DFT results

With r2SCAN meta-GGA, we obtain for Ba(SCN)2 (C2/m) a volume of 22.4 Å³ per atom. Measurements on Ba(SCN)2 (C2/c) find a volume of 21.29 Å³/atom (diffraction).

Calculations on BeC4O4 (I-4) with r2SCAN meta-GGA yield a volume of 10.6 Å³ per atom.

Calculations on ScHO (F-43m) with r2SCAN+rVV10 yield a volume of 9.7 Å³ per atom.

With r2SCAN meta-GGA, we obtain for Mg6PtCd2 (P-62m) a volume of 20.3 Å³ per atom.

Calculations on Ba3SiS (Pnma) with r2SCAN+rVV10 yield a volume of 38.8 Å³ per atom.

With r2SCAN meta-GGA, we obtain for TiRuRhIn (P4_2/mmc) a volume of 15.4 Å³ per atom.

With r2SCAN meta-GGA, we obtain for CaB8O6 (P-3) a volume of 11.2 Å³ per atom.

Calculations on Cs2Au2Cl5 (P-1) with rev-vdW-DF2 yield a volume of 32.5 Å³ per atom.

Calculations on Tl3SeCl (P3m1) with r2SCAN+rVV10 yield a volume of 32.3 Å³ per atom.

With optB86b-vdW, we obtain for Hg3SiF6 (R-3) a volume of 16.5 Å³ per atom.

Calculations on Ac2ZnO4 (P4/nmm) with r2SCAN meta-GGA yield a volume of 15.7 Å³ per atom.

Calculations on Lu2W3Os (R-3m) with r2SCAN meta-GGA yield a volume of 18.7 Å³ per atom.